Computed values

## Al4Ba2Si3As [#115]
DFT (PBEsol) results
incompressibility: 63 GPa

## Ca3NBi [#194]
PBEsol+D3 results
volume: 23.7 A^3/atom
expt.: Ca3NBi (Pm-3m): volume = 23.36 Å³/atom (diffraction)

## TiTa4N5 [#187]
SevenNet-l3i5 (machine-learned potential) results
remark: without LO-TO splitting
highest-frequency Γ mode without LO–TO splitting: 659 cm^-1

## ScBiSbInO6 [R3], at 6 GPa
r2SCAN meta-GGA results
lowest zone-centre optic mode frequency (negative when imaginary): 95.39 cm^-1
mean high-frequency relative permittivity: 5.284
static refractive index n(0) averaged over directions: 2.299
refractive index difference ne − no: -0.107

## Ca2In2S5 [P-3m1], +1.6% biaxial strain in the (0001) plane, other dimensions held
rVV10 results
lowest zone-centre optic mode frequency (negative when imaginary): 29.69 cm^-1

## Zn3Be3S5Se [#156]
B1WC results
computed band gap Eg: 3.05 eV

## ZnCo4 [#87], at a pressure of 8 GPa
PET-OMat-S (machine-learned potential) results
lowest zone-centre optic mode frequency (negative when imaginary): 185.5 cm^-1

## SnCdNa2Se4 [#82]
DFT-LDA results
computed Eg^dir: 1.181 eV

## ordered Ba0.5Sr0.5 [#227]
HSE06 hybrid DFT results
volume: 61.7 A^3/atom

## Cu2LaMg [#194]
MS-B86bl results
electronic density of states near the Fermi level (within about 0.2 eV): 0.734 states/eV per atom

## Pd2B [#58]
HSEsol results
computed band gap Eg: 0.00 eV

## Ge2Sn5C [#25]
HSE06 hybrid DFT results
lowest zone-centre optic mode frequency (negative when imaginary): -52.39 cm^-1

## LiRbCsSb [#11]
r²SCAN+D3(BJ)-ATM results
mean high-frequency relative permittivity: 5.564
static refractive index n(0) averaged over directions: 2.359

## mercury(II) molybdate (HgMoO4) [#15]
r2SCAN meta-GGA results
volume: 13.8 A^3/atom
expt.: volume = 13.58 Å³/atom (diffraction)

## Ga2BP3 [Cmc21], -1.5% uniaxial strain along [010]
rSCAN results
computed band gap Eg: 1.30 eV

## VCrIr3Mn3 [P-6m2], -1% uniaxial strain along [11-20]
r2SCAN meta-GGA results
lowest zone-centre optic mode frequency (negative when imaginary): -67.26 cm^-1

## SnHf2S4Se2 [#164], [0001], [1-100] shear strain component = +1.8%
HSE06+D3 results
computed Eg^dir: 1.749 eV
E_strained − E_unstrained: 0.123 meV/atom
tangential stress: 0.077 GPa

## PbCO2Cl [C2/m], +1% biaxial strain in the (010) plane
DFT (PBEsol) results
static εr: 31.4

## NbSTe [P3m1]
r²SCAN+rVV10 results
electronic density of states near the Fermi level (within about 0.2 eV): 0.773 states/eV per atom

## LaCaNaBr6 [#143]
TASK results
computed Eg^dir: 4.082 eV

## GaTi3 [#139]
HSE06 hybrid DFT results
computed band gap Eg: 0.00 eV

## Ti4BN3 [#221], keeping the Hf4BN3 lattice
PET-OMAD-S (machine-learned potential) results
remark: without LO-TO splitting
highest-frequency Γ mode without LO–TO splitting: 531 cm^-1

## CuAu-I-type PdMn, under uniaxial strain of -2.25% in the [110] direction, other dimensions fixed
r2SCAN meta-GGA results
average nearest-neighbor distance ⟨dNN⟩: 2.653 Å
d_min(Mn–first shell): 2.653 Å
maximum first-shell bond length around manganese: 3.153 Å

## TiScNO2 [#24]
r²SCAN+D3(BJ) results
lowest zone-centre optic mode frequency (negative when imaginary): -64.65 cm^-1
mean high-frequency relative permittivity: 7.443
static refractive index n(0) averaged over directions: 2.728